Simulation summary

Crystal  Symmetry  System  Functional  Remark  Electron affinity [eV]  expt.
GaAlP2(11-20)  P3m1  11.7 Å thick film  LDA  -  4.28  -
HfZr3S8  P-3m1  sheet, 1 layer  optB88-vdW  -  5.39  -
rocksalt potassium chloride(110)  -  13.3 Å thick film  PBEsol  -  1.36  KCl (Fm-3m): electron affinity = 0.413 eV
orthorhombic germanium monosulfide  -  sheet, number of layers: 2  HSE03  -  3.28  GeS (Pnma): electron affinity = 4.11 eV (photoemission ionisation energy minus band gap)
α-quartz germanium dioxide(0001)  -  9.5 Å thick film  PBEsol  -  4.72  -
MgZn2O3(010)  Imm2  4.9 Å thick film  HSE06@PBE  -  3.83  -
H2CdO2  P-3m1  sheet, 3 layers  HSE06@PBE  -  2.16  -
CdCl2 (cadmium chloride)  P-4m2  sheet, number of layers: 5  r2SCAN+rVV10  -  4.56  -
Bi3SbTe6  Cm  sheet, 1 layer  PBE0@PBE  -  3.83  -
WMoTe4  Pmma  sheet, number of layers: 2  optB88-vdW  -  3.85  -
3R-molybdenum disulfide  R3m  sheet, number of layers: 2  optB88-vdW  doubtful  4.50  MoS2 (P63/mmc): electron affinity = 4 eV
1T-SnSSe  -  sheet, number of layers: 2  HSE06@PBE  doubtful  4.85  -
GeSiO4(100)  Pmn21  5.6 Å thick film  HSE06@PBE  -  4.78  -
Pb2SSe  P4/mmm  (110) surface, 6.0 Å film  PBEsol  -  3.05  -
BiSb3Se2Te4  Cm  sheet, number of layers: 2  optB88-vdW  -  4.41  -
LiSbO3 (lithium antimonate)  R-3  (11-20) slab, 7.8 Å thick film  r2SCAN+D3(BJ)  -  4.96  -
Al4N3F3  C2  (100) surface, 8.1 Å film  PBEsol  -  3.32  -
W2S3Te  Pmn21  sheet, number of layers: 2  HSE06@PBE  doubtful  2.94  -
HgZnSeTe  R3m  (11-20) surface, 6.5 Å film  HSEsol  -  4.16  -
W2MoS4Se2  -  sheet  PBEsol+U  -  3.98  -
corundum-type indium oxide(0001)  R-3c  7.4 Å thick film  PBE+rVV10L  -  5.14  In2O3 (Ia-3): electron affinity = 4.45 eV
rutile-type silica(110)  -  14.7 Å thick film  PBE+D3(BJ)  -  3.89  SiO2 (amorphous): electron affinity = 0.9 eV (298 K)
CdHgTe2(11-20)  R3m  9.4 Å thick film  HSE06  -  3.95  -
Al2AsSb(11-20)  R3m  14.6 Å thick film  LDA  -  4.66  -